Calculated properties

cubic BaF2 (space group Fm-3m); DFT-PBEsol; isotropic modulus of rigidity: 25.9 GPa; Young's modulus of a randomly oriented polycrystal: 68.2 GPa; ν (polycrystalline): 0.316; stiffness matrix element C11: 96.0 GPa; stiffness matrix element C12: 44.7 GPa; stiffness matrix element C13: 44.7 GPa [experiment: shear modulus = 25 GPa (cubic, polycrystal, 293 K), Young's modulus = 65.8 GPa, Poisson's ratio = 0.31 (cubic, polycrystal, 293 K), C11 = 90 GPa (300 K), C12 = 41 GPa (293 K)]
Rb2CuCl4 (space group Cmce); DFT-r2SCAN; isotropic modulus of rigidity: 8.61 GPa; Young's modulus of a randomly oriented polycrystal: 22.3 GPa; stiffness matrix element C11: 42.5 GPa; stiffness matrix element C12: 11.2 GPa; stiffness matrix element C13: 11.0 GPa; stiffness matrix element C33: 28.9 GPa
spherocobaltite (CoCO3); revTPSS; isotropic modulus of rigidity: 57.7 GPa; Young's modulus of a randomly oriented polycrystal: 150 GPa; ν (polycrystalline): 0.303; stiffness matrix element C11: 252 GPa; stiffness matrix element C12: 110 GPa; stiffness matrix element C13: 80.9 GPa
spinel-type K2Hg(CN)4; r2SCAN+rVV10; isotropic modulus of rigidity: 2.02 GPa; Young's modulus of a randomly oriented polycrystal: 5.86 GPa; ν (polycrystalline): 0.448; stiffness matrix element C11: 23.2 GPa; stiffness matrix element C12: 16.7 GPa; stiffness matrix element C13: 16.7 GPa
Pd (space group Fm-3m); r2SCAN+D3; isotropic modulus of rigidity: 62.9 GPa; Young's modulus of a randomly oriented polycrystal: 170 GPa; ν (polycrystalline): 0.356; stiffness matrix element C11: 251 GPa; stiffness matrix element C12: 170 GPa; stiffness matrix element C13: 170 GPa [experiment: shear modulus = 48.1 GPa (293 K), Young's modulus = 117 GPa (99.5% purity), Poisson's ratio = 0.39 (fcc, 298 K, annealed), C11 = 227.1 GPa (single crystal, 300 K), C12 = 177.1 GPa (single crystal, 293 K, ultrasonic)]
zinc-blende HgSe (space group F-43m, cubic); LAK; isotropic modulus of rigidity: 13.5 GPa; Young's modulus of a randomly oriented polycrystal: 36.6 GPa; ν (polycrystalline): 0.359; stiffness matrix element C11: 52.9 GPa; stiffness matrix element C12: 38.6 GPa; stiffness matrix element C13: 38.6 GPa [experiment: shear modulus = 14.8 GPa (isotropic average of measured elastic constants), Poisson's ratio = 0.361 (isotropic average of measured elastic constants), C11 = 61 GPa (300 K), C12 = 44 GPa (cubic)]
euclase (BeAlSiO4(OH)); B3LYP; isotropic modulus of rigidity: 98.5 GPa; Young's modulus of a randomly oriented polycrystal: 244 GPa; ν (polycrystalline): 0.236; stiffness matrix element C11: 283 GPa; stiffness matrix element C12: 81.9 GPa; stiffness matrix element C13: 101 GPa
skutterudite CoAs3; optB86b-vdW; isotropic modulus of rigidity: 87.4 GPa; Young's modulus of a randomly oriented polycrystal: 211 GPa; ν (polycrystalline): 0.206; stiffness matrix element C11: 255 GPa; stiffness matrix element C12: 52.2 GPa; stiffness matrix element C13: 52.2 GPa